| crystal | symmetry | system | functional | remark | highest optical phonon frequency at Γ [cm⁻¹] | experiment |
|---|---|---|---|---|---|---|
| trigonal indium gold antimonide (InAu₂Sb₃) | P3m1, no. 156 | - | PET-OMAD-S (machine-learned potential) | without LO-TO splitting | 168 | - |
| SrAl2ZrO6 | P4/mmm | - | rigid-ion Morse (force field) | without LO-TO splitting | 885 | - |
| rhombohedral RbZn₂BO₃Cl₂ | R32, no. 155 | - | SevenNet-0 (machine-learned potential) | without LO-TO splitting | 1211 | - |
| trigonal GeSSe | P3m1, no. 156 | - | r²SCAN+rVV10 | without LO-TO splitting | 365 | - |
| Ga2O3 | R3m | - | r²SCAN | without LO-TO splitting | 720 | Ga2O3 (monoclinic beta, C2/m): highest zone-centre phonon 766.7 cm⁻¹ (single crystal, 300 K, Raman scattering) |
| MgZnNF | P-6m2 | -3% biaxial strain in the (0001) plane | PBEsol | without LO-TO splitting | 505 | - |
| Ruddlesden-Popper Ba2SnO4 | I4/mmm | +3% biaxial strain in the (001) plane, other dimensions held | rigid-ion Morse (force field) | without LO-TO splitting | 585 | - |
| tetragonal ordered LiTa₀.₅Nb₀.₅O₃ | P4/m, no. 83 | - | PBE | without LO-TO splitting | 857 | - |
| tetragonal SnSi₂Ge₃ | I4̄m2, no. 119 | - | GFN1-xTB (tight binding) | without LO-TO splitting | 341 | - |
| trigonal GeSi₁₁ | P3m1, no. 156 | - | MACE-MPA-0 (machine-learned potential) | without LO-TO splitting | 415 | - |
| WC-type NbN | P-6m2 | +2% uniaxial strain along [1-100] | PET-MAD-S 1.6 (machine-learned potential) | without LO-TO splitting | 517 | - |
| rhombohedral Be₃ZnSSe₃ | R3m, no. 160 | - | PET-OMat-S (machine-learned potential) | without LO-TO splitting | 553 | - |
| rhombohedral ordered Sc₀.₅In₀.₅N | R3̄m, no. 166 | biaxially strained by +2% in the (0001) plane, cell otherwise fixed | PBEsol | without LO-TO splitting | 549 | - |
| NiAs-type PtSn | P6₃/mmc, no. 194 | - | PBE | without LO-TO splitting | 178 | - |
| Zn2GaAl3O8 | R-3m | on the lattice of Zn2InAl3O8 | PBEsol | without LO-TO splitting | 681 | - |
| ReO3-type tungstic oxide | - | under uniaxial strain of -2% in the [001] direction | PBE | without LO-TO splitting | 618 | - |
| orthorhombic TiSiO₄ (titanium orthosilicate) | Pmma, no. 51 | - | rigid-ion Morse (force field) | without LO-TO splitting | 1058 | - |
| γ-Ba₄Ta₂O₉ | P6₃/m, no. 176 | under biaxial strain of +1.2% in the (0001) plane | PBEsol | without LO-TO splitting | 779 | - |
| orthorhombic tantalum niobium carbide (Ta₅NbC₆) | Cmmm, no. 65 | - | MACE-MPA-0 (machine-learned potential) | without LO-TO splitting | 607 | - |
| orthorhombic intermetallic PdPtNi₂ | Cmmm, no. 65 | - | EAM (force field) | without LO-TO splitting | 270 | - |
| orthorhombic KNaVNbO₆ | Pmmm, no. 47 | - | PBE | without LO-TO splitting | 812 | - |
| rock-salt lithium bromide | Fm3̄m, no. 225 | - | PBE+D3(BJ) | without LO-TO splitting | 187 | LiBr (Fm-3m): highest zone-centre phonon 170 cm⁻¹ (film, far-infrared transmission) |
| cubic intermetallic Cu₂AgAl | Fm3̄m, no. 225 | - | PBEsol | without LO-TO splitting | 248 | - |
| InAlS3 | P63/mmc | - | PET-OMAD-S (machine-learned potential) | without LO-TO splitting | 451 | - |